{"formula": "iron nitride Fe3N2", "sg": "I4/mmm", "case": "+1.5% strain along [100], no Poisson relaxation", "xc": "SCAN", "remark": "not the ground state; doubtful: the cells may be in different spin or electronic states, so their differences needn't come from the stated change", "near-Fermi-level density of states (DOS, window half-width ≈ 0.4 eV) [states/eV per atom]": 0.720, "maximum spin magnetic moment on a single atom [Bohr magnetons]": 3.124}
{"formula": "half-Heusler DyPtSb", "xc": "PBEsol", "near-Fermi-level density of states (DOS, window half-width ≈ 0.4 eV) [states/eV per atom]": 1.980, "spin polarization near the Fermi level [%]": -90.70, "maximum spin magnetic moment on a single atom [Bohr magnetons]": 4.802}
{"formula": "VIrRh2 intermetallic", "sg": "P4/mmm", "xc": "r²SCAN", "near-Fermi-level density of states (DOS, window half-width ≈ 0.4 eV) [states/eV per atom]": 0.629, "ω_max(Γ) of the simulation cell [cm^-1]": 277.0, "excess enthalpy over a mechanical mixture of Pm-3m VIr3 and Pm-3m VRh3 [meV atom⁻¹]": -5.736}
{"formula": "spinel MgV2O4", "case": "+3% (001) biaxial strain", "measured": "MgV2O4 (Fd-3m): ordered moment = 0.47 μB (for V, the component along c, at a low temperature, by neutron diffraction, on a single crystal)", "xc": "PBEsol", "remark": "not the ground state", "near-Fermi-level density of states (DOS, window half-width ≈ 0.4 eV) [states/eV per atom]": 0.591, "spin polarization near the Fermi level [%]": 80.41, "maximum spin magnetic moment on a single atom [Bohr magnetons]": 1.546, "energy difference ΔE with respect to the unstrained lattice [meV atom⁻¹]": 5.554, "mean in-plane stress (negative in compression) [GPa]": 2.264}